Simulation summary

- body-centered cubic thorium: r²SCAN cell volume per atom 32.5 Å^3/atom [experiment: volume = 34.71 Å³/atom (diffraction)]